Simulation summary

With r²SCAN, we obtain for tetragonal BaMnZnP2 (space group P42/mmc, no. 131) a largest atom-resolved magnetic moment of 3.77 μ_B, a Js of 0.00 T and an energy of the lowest non-ferromagnetic order relative to the ferromagnetic state of -279 meV per magnetic atom.
With GGA-PBE, we obtain for cubic antiperovskite Li3OBr a V/N of 12.7 Å3/atom. Experimentally, Li3OBr (Pm-3m) has a volume of 13.35 Å³/atom (diffraction).
Calculations on CsInBr2 (space group Cmcm) with r²SCAN yield a V/N of 38.5 Å3/atom.
With r2SCAN+rVV10, we obtain for orthorhombic KYCdO3 (space group Cmcm, no. 63) an E_f of -2.27 eV atom⁻¹.
With HSE, we obtain for VO2(R) a theoretical minimum direct energy gap of 2.08 eV and a density ρ of 4.75 g cm⁻³. As measured, it has a density of 4.65 g/cm³ (C4 (rutile type)).
With HSEsol, we obtain for tetragonal NaCd2AlS4 (space group I-4, no. 82) a theoretical Eg of 3.02 eV.
Calculations on monoclinic Ag2TeSe2S (space group Cc, no. 9) with HSEsol yield a magnetic moment per atom of 0.00 μ_B/atom.
With r2SCAN+rVV10, we obtain for tetragonal Mn3NiN (space group P4/nmm, no. 129) an E_f of -0.42 eV atom⁻¹.